Na2SiO3 [No. 36]
functional: vdW-DF2
ΔHf: -2.58 eV atom⁻¹
lab value: formation enthalpy = -1554.9 kJ/mol (298 K)

D024 TiPd3 [P63/mmc]
functional: r2SCANh
length of lattice vector a: 5.493 angstrom
c-axis length: 8.962 angstrom
lab value: a = 5.49 Å (hP16)

FeTi [No. 221]
functional: r2SCAN+rVV10
E_coh: 5.16 eV atom⁻¹

Cr2CdS4 thiospinel
functional: revPBE+D3
remark: D3 may have made this false
average volume per atom: 18.6 Å^3/atom
lab value: volume = 19.05 Å³/atom (diffraction)

Cs2Ba3P4O14 [No. 19]
functional: r2SCANh
calculated direct band gap: 6.40 eV

rock-salt RbBr, r2SCAN+rVV10 optimized structure
functional: r2SCAN+rVV10 with independent particles and G0W0's gap, at long wavelengths
refractive index n: 1.53
n_max − n_min: 0.000
lab value: refractive index = 1.544 (at 750 nm)

rock-salt HfC
functional: PET-OMAD, Reuss's bound at 300 K, on a structure that the potential relaxed and DFT didn't
bulk modulus B0: 229 GPa
lab value: bulk modulus = 241 GPa (298 K)

cotunnite-type SnCl2 [No. 62], r2SCAN+rVV10 optimized structure
functional: G0W0 from PBE
calculated energy gap: 4.53 eV
lab value: band gap = 3.9 eV

wurtzite-stannite CdCu2SiS4
functional: GGA-PBEsol
average volume per atom: 18.7 Å^3/atom
lab value: volume = 19.24 Å³/atom (diffraction)

Nowotny–Juza ZnLiN, geometry: r2SCAN
functional: LC-ωPBE
calculated energy gap: 6.95 eV
lab value: band gap = 1.98 eV (photoacoustic spectroscopy)

rhombohedral Bi2Te3 [No. 166]
functional: revPBE+D3
bulk modulus B0: 42 GPa
lab value: bulk modulus = 28.1 GPa (powder, equation-of-state fit below 3.2 GPa)

KAg2PS4 [I-42m]
functional: SCAN
ΔHf: -0.60 eV atom⁻¹